First-principles data

Task: estimate the r2SCAN, from the optical spectrum result for LiMgGa (Pnma).
Answer: plasma energy of the free electrons 4.68 eV

Task: estimate the r2SCAN result for the (0001) face of Cs4PrDy2BiSeS7 (P3m1, trigonal).
Answer: surface energy 0.42 J/m²

Task: estimate the r2SCAN result for RaIn4Se7 (Pmn2_1, orthorhombic).
Answer: computed band gap 1.65 eV

Task: estimate the DD-r2SCANH with spin-orbit coupling result for CuAlTeSe (I2_12_12_1, orthorhombic).
Answer: excess of the least direct gap over the band gap by DD-r2SCANH 0.00 eV

In the lab, BiFeO3 (R3c) shows a volume of 12.48 Å³/atom (diffraction).
Q: What does r2SCAN+U give for rhombohedral BiFeO3 (R3c)?
A: The volume is 12.5 Å³ per atom.

Q: What does Ziman's formula (on r2SCAN's electron-phonon coupling, with PBEsol's spin-orbit correction) give for CsTi3Bi5 (P6/mmm, hexagonal) (spin-orbit: if heavy)?
A: The rise of the phonon-limited resistivity with temperature at 300 K in r2SCAN, with any correction for spin-orbit coupling is 0.355 % per K.

Q: What does r2SCAN give for Gd2Fe3Ni7 (Cmmm, orthorhombic)?
A: The shear modulus is 60 GPa and the Young's modulus is 158 GPa.

Q: What does r2SCAN give for Tb3O4F (R-3m, rhombohedral)?
A: The formation energy is -3.98 eV per atom.

Q: What does r2SCAN+rVV10 give for KBa3Hg2Sb2O12 (Pn-3m, cubic)?
A: The net magnetic moment is 0.00 μB per atom.

Task: estimate the r2SCAN+rVV10 result for the (10-10) face of Sc2AsTe (P6_3/mmc, hexagonal).
Answer: work function 3.85 eV

Q: What does r2SCAN give for SiB2S3 (R-3, rhombohedral)?
A: The formation energy is -0.54 eV per atom.

Q: What does r2SCAN+U with independent particles and r2SCAN+U's gap give for Sr2NbVO6 (I4/m)?
A: The spread of the onset of absorption between polarisations is 0.06 eV, the electronic permittivity by independent particles is 5.69, the absorption coefficient at 589 nm is 0.05 per μm and the limiting solar efficiency of a film 30 nm thick is 0.9 %.

Task: estimate the r2SCAN+rVV10 result for the (11-20) face of aluminum phosphide (P6_3mc, hexagonal).
Answer: surface energy 1.11 J/m²

Q: What does r2SCAN+rVV10 give for TlCuSe4 (P2_12_12_1, orthorhombic)?
A: The density is 6.25 g/cm³ and the cohesive energy is 3.04 eV/atom.

Task: estimate the r2SCAN result for the (11-1) face of gold(III) phosphate (C2/c, monoclinic).
Answer: surface energy 0.65 J/m²

Q: What does perturbation theory (r2SCAN) give for perovskite barium hafnium sulfide (temperature: 600, bands: hse06, carriers: electrons, doping: 19)?
A: The electronic permittivity, as AMSET was given it is 7.7.